Simulation summary

When tetragonal Al4GaP2As3 [#119] ([110] axis strained uniaxially by +1.5%) is calculated with GFN1-xTB (tight binding), the energy relative to the unstrained structure is 0.891 meV/atom and the σ_uniaxial (tensile > 0) is 0.893 GPa.

We ran SCAN+rVV10 on Te4AsP3Se2 [Cm] and found that its formation enthalpy is 0.11 eV/atom.

When monoclinic Al4B2N4AsP [#8] is calculated with SCAN (remark: doubtful: it includes the strain energy of another functional's geometry), the formation enthalpy is -0.93 eV/atom.

We ran MS0 on cubic Sc6Mg2NO [#225] and found that its formation enthalpy is -1.08 eV/atom.

We ran hybrid DFT (HSE06) on orthorhombic In2Al2PAsSb2 [#42] and found that its calculated band gap Eg is 0.85 eV.

When tetragonal Au2Cs3I [#123] is calculated with DFT-PBEsol, the incompressibility is 14 GPa.

When CaLaNi [I4mm] is calculated with hybrid DFT (HSE06) (remark: doubtful: it includes the strain energy of another functional's geometry), the formation enthalpy is -0.08 eV/atom.

When monoclinic Al4GaInP2As4 [#8] (+1% (100) biaxial strain) is calculated with LC-ωPBE, the calculated minimum direct band gap is 6.897 eV.

When tetragonal NbTi2Te2 [#139] is calculated with r²SCAN+D3(BJ), the mean atomic volume is 21.7 Å3/atom.

We ran hybrid DFT (HSE06) on rhombohedral AlPd2La [#166] and found that its formation enthalpy is -1.04 eV/atom.

We ran N12 on Rb2TaSCl5 [I4mm] (remark: doubtful) and found that its reciprocal of the direction-averaged inverse hole effective mass is 1.877 m_0.

When hexagonal AgNaF2 [#194] is calculated with PBEsol+D3(BJ), the orientationally averaged electronic relative permittivity εr,∞ is 2.956, the long-wavelength index of refraction (isotropic average) is 1.719 and the refractive index difference ne − no is -0.089.

When tetragonal SrCsH2F [#123] is calculated with hybrid DFT (HSE06), the calculated band gap Eg is 3.77 eV.

We ran LAK on rhombohedral In2NSb [#160] and found that its mean density of states in a window of roughly ±0.2 eV centred on EF is 0.398 states/eV per atom.

We ran PET-OMat-S (machine-learned potential) on monoclinic Al2InSbAs2 [#8] (remark: without LO-TO splitting) and found that its highest-frequency Γ mode without LO–TO splitting is 337 1/cm.

We ran DFT (r2SCAN) on cubic SnSrF6 [#225] (remark: doubtful) and found that its reciprocal of the direction-averaged inverse hole effective mass is 6.086 m_0.

We ran PET-OMat-S (machine-learned potential) on monoclinic Au2AgPd6Lu3 [#12] and found that its S-wave velocity of the polycrystalline material is 1.987 km/s and its Debye temperature from elastic wave velocities is 255.3 K.

We ran r²SCAN+rVV10 on MgZn3S3Te [P3m1] and found that its electron effective mass m* is 0.20 m_0.

When orthorhombic MoMg3N4 [#31] is calculated with DFT (r2SCAN), the lowest zone-center optical phonon frequency (negative if imaginary) is 150.1 1/cm.

When LiSnAs [R-3m] (-1% biaxial strain in the (10-10) plane) is calculated with DFT (LDA), the mean atomic volume is 20.8 Å3/atom.

We ran PET-OMAD-S (machine-learned potential) on cubic W3FeV4 [#229] (+1.8% shear, axes [110] and [001]) (remark: without LO-TO splitting) and found that its highest-frequency Γ mode without LO–TO splitting is 314 1/cm.

We ran hybrid DFT (HSE06) on tetragonal PbMgSeS [#109] and found that its mean atomic volume is 23.9 Å3/atom.

We ran PET-OMAD-S (machine-learned potential) on monoclinic LiO8 [#8] (at 6 gigapascals) and found that its lowest zone-center optical phonon frequency (negative if imaginary) is -84.07 1/cm.

We ran PET-OMat-S+D3(BJ) (machine-learned potential) on tetragonal Al3CuP2Te2 [#115] and found that its formation enthalpy is -0.39 eV/atom.

We ran DFT-PBEsol on wurtzite boron phosphide and found that its mean atomic volume is 11.5 Å3/atom. In the lab, BP (F-43m) shows a volume of 11.77 Å³/atom (diffraction).

We ran HSE12 on Ba2SrAs2 [P-3m1] and found that its calculated band gap Eg is 1.15 eV.

When orthorhombic Na2GeBr3Cl [#38] is calculated with hybrid DFT (HSE06), the calculated band gap Eg is 3.57 eV.

When tetragonal Cu6ScY [#123] (at the lattice parameters of YScZn6) is calculated with DFT (r2SCAN), the nearest-neighbor distance averaged over all atoms is 2.736 angstrom and the average Cu-site bond length (first coordination sphere) is 2.956 angstrom.

When orthorhombic Ti2HfGeO8 [#71] is calculated with HSE06+BSE, the Eb (lowest direct exciton) is 0.397 eV and the refractive index at λ = 589 nm from the Bethe–Salpeter equation is 2.363.

When cubic AlFe2Ge [#225] is calculated with DFT (LDA), the magnetization M is 0.00 μB per atom.

We ran optPBE-vdW on tetragonal InAuNi2 [#123] and found that its stiffness matrix element C44 is 76.06 GPa, its ν_VRH is 0.327, its longitudinal wave velocity of the polycrystalline aggregate is 4.196 km/s, its S-wave velocity of the polycrystalline material is 2.129 km/s and its Debye temperature from elastic wave velocities is 287.6 K.

When cubic Rb4H3Cl [#221] is calculated with PET-OMAD-S (machine-learned potential), the mean atomic volume is 30.1 Å3/atom.